{"compound": "cubic perovskite PbRbCl3", "system": "P = 1 GPa", "method": "vdW-DF2", "calculated band gap [eV]": 2.06}
{"compound": "NbTa3HfC5", "space_group": "I4mm", "system": "-1.5% biaxial strain parallel to (100)", "method": "BLYP", "density of states within about 0.2 eV of the Fermi level [states/eV per atom]": 0.307}
{"compound": "TeMoO6", "space_group": "P4mm", "method": "DFT (PBEsol)", "mean electron effective mass [electron masses]": 0.34}
{"compound": "SrMnBi2", "space_group": "P4/nmm", "method": "MACE-MPA-0 (machine-learned potential)", "volume [Å³ per atom]": 30.4, "observed": "SrMnBi2 (I4/mmm): volume 30.32 Å³/atom (diffraction)"}
{"compound": "Co6V7B2C6", "space_group": "P6/m", "method": "DFT (PBE)", "net magnetic moment [μB per atom]": 0.23}
{"compound": "In4Se3S", "space_group": "R3m", "system": "-1.6% biaxial strain parallel to (0001)", "method": "PBE+D3(BJ)", "strain normal to the (0001) plane [%]": 1.398}
{"compound": "Sn3Ge", "space_group": "C2/m", "system": "-1.5% uniaxial deformation along [100]", "method": "SevenNet-0 (machine-learned potential)", "remark": "doubtful: it relaxed to a cell whose proportions differ from the given one's by over 8%", "energy relative to the unstrained cell [meV/atom]": 1.921, "uniaxial stress, positive in tension [GPa]": -1.546}
{"compound": "2H-ZnS", "method": "MACE-MPA-0+D3(BJ) (machine-learned potential)", "formation energy [eV per atom]": -0.87, "observed": "ZnS (zinc blende, F-43m): formation enthalpy -49.2 kcal/mol (298 K)"}